DFT results

B2 ruthenium aluminide; r2SCAN meta-GGA; bulk modulus: 223 GPa; vs measured: bulk modulus = 208 GPa
corundum-type Mg4Nb2O9; PBE+D3 (remark: of the electrons alone, at long wavelengths); refractive index: 2.01; birefringence: 0.0208
Cu2MnAl Heusler alloy (Fm-3m); r2SCAN meta-GGA; lattice constant a: 5.912 Å; vs measured: a = 5.937 Å (L2_1 Heusler)
rocksalt silver chloride (Fm-3m); HSE06 hybrid DFT; Debye temperature: 148 K; vs measured: Debye temperature = 180 K
tetragonal Li2B4O7 (lithium tetraborate) (I41cd); BEEF-vdW; lattice constant a: 9.572 Å; lattice constant c: 10.869 Å; vs measured: a = 9.475, c = 10.283 Å (single crystal)
spinel mercury chromium selenide; vdW-DF-cx; volume: 22.2 Å³/atom
uraninite (uranium dioxide); revPBE+D3; elastic constant C33: 377 GPa; elastic constant C44: 70.6 GPa; elastic constant C66: 70.6 GPa; vs measured: C44 = 64.1 GPa (fluorite, single crystal)
triclinic Cl5 Hg7 In1 S6 (P-1); PBE0; lattice constant a: 7.573 Å; lattice constant b: 10.926 Å; lattice constant c: 14.082 Å; cell angle α: 110.43 degrees; cell angle β: 106.80 degrees; cell angle γ: 91.68 degrees
KFeO2 (Pbca); r2SCAN+rVV10; lattice constant a: 5.514 Å; lattice constant b: 11.081 Å; lattice constant c: 15.868 Å; vs measured: a = 5.6, b = 11.26, c = 15.941 Å (320 K, neutron powder diffraction, on the paper's own axes)
cubic LaB6 (lanthanum hexaboride) (Pm-3m); vdW-DF3-opt2; lattice constant a: 4.140 Å; vs measured: a = 4.157 Å (cubic hexaboride, 300 K, powder XRD)
hexagonal Ge3 Mo5 (P63/mcm); r2SCANh (remark: in its own antiferromagnetic order); net magnetic moment: 0.00 μB/atom
alpha-tin selenide (Pnma); SCAN; formation energy: -0.41 eV/atom; vs measured: formation enthalpy = -91 kJ/mol (298 K, thermochemical tables)
A15 V3Ge; HSE06 hybrid DFT; net magnetic moment: 0.30 μB/atom
GdFeO3 (Pnma); r2SCAN+rVV10; bulk modulus: 196 GPa; vs measured: bulk modulus = 182.9 GPa (orthorhombic perovskite, single crystal, high-pressure single-crystal X-ray diffraction)
marcasite-type osmium diphosphide; AM05; formation energy: -0.59 eV/atom; vs measured: formation enthalpy = -33 kcal/mol (298 K)
rocksalt cadmium oxide; r2SCAN meta-GGA; lattice constant a: 4.706 Å; vs measured: a = 4.695 Å (cubic)